First-principles data

LaCuS2 (space group R-3m) by vdW-DF3-opt2 -> formation energy -1.42 eV/atom
V4GaSn (space group P4/mmm) by v2-sregTM -> average DOS within approximately ±0.2 eV of the Fermi level 0.653 states/eV per atom
CuAu-ordered CuInS2, ε_biax = +1.5% in the (110) plane by BEEF-vdW (remark: without LO-TO splitting) -> highest-frequency Γ mode without LO–TO splitting 277 cm⁻¹ [expt.: unstrained CuInS2 (I-42d): highest zone-centre phonon 328 cm⁻¹ (infrared spectroscopy)]
In2Al4P5Sb (space group P3m1) by PBEsol+D3(BJ) -> hole conductivity effective mass (directional harmonic mean) 0.272 m_e
HfMoN2 (space group Pmma) by PET-OMAD-S (machine-learned potential) -> frequency of the lowest Γ-point optical mode (negative values denote imaginary frequencies) 125.5 cm⁻¹
LaNbO4 (space group I41/a) by PBEsol -> frequency of the lowest Γ-point optical mode (negative values denote imaginary frequencies) 78.83 cm⁻¹, direction-averaged optical dielectric constant 4.768, orientationally averaged refractive index in the long-wavelength limit 2.184, birefringence (ne − no) -0.050 [expt.: LaNbO4 (fergusonite, C2/c): refractive index 2.077 (single crystal, least principal value)]
SrAg5Cd (space group I-4m2) by r2SCAN -> atomic volume 20.9 Å3/atom
InGaAs2 (space group Cm) by MS2 (remark: doubtful: it includes the strain energy of another functional's geometry) -> ΔH_mix relative to InAs (P63mc) and GaAs (P63mc) 7.530 meV/atom
Ru2Ni3Ag (space group P4/mmm) by PBEsol -> average DOS within approximately ±0.2 eV of the Fermi level 1.340 states/eV per atom, modulus of rigidity (Hill average) 102.5 GPa, Young's modulus E in the Hill approximation 267.2 GPa, C11 391.9 GPa, C12 140.8 GPa, C13 176.4 GPa
Y2ScInN4 (space group P4/mmm), ε_biax = +3% in the (001) plane by r2SCAN -> strain energy 24.57 meV/atom, mean in-plane normal stress in the tension-positive convention 9.024 GPa
CrNi3 (space group Pm-3m), constrained to the CrIr3 lattice by PBEsol -> average DOS within approximately ±0.2 eV of the Fermi level 1.664 states/eV per atom, mean Fermi velocity ⟨vF⟩ 1.679 10⁵ m/s, spin polarization near EF 83.84 %, highest spin magnetic moment among all atomic sites 2.782 Bohr magnetons
Sn2Bi2Te5 (space group P-3m1) by PBEsol -> calculated band-gap energy 0.41 eV
Ba2SrSb2 (space group P-3m1) by vdW-DF-cx -> θD from elastic constants 145.7 K
Sr3GeO (space group Imma) by MACE-MPA-0+D3(BJ) (machine-learned potential) -> highest Γ-point phonon frequency of the simulation cell 333.7 cm⁻¹
Ca4AsP11 (space group P1), +2% biaxial strain in the (100) plane by GW (G0W0@PBE) -> calculated minimum direct energy gap 1.911 eV
ZrSi (space group P2_1/m) by r²SCAN+D3(BJ)+SOC -> average DOS within approximately ±0.4 eV of the Fermi level 0.313 states/eV per atom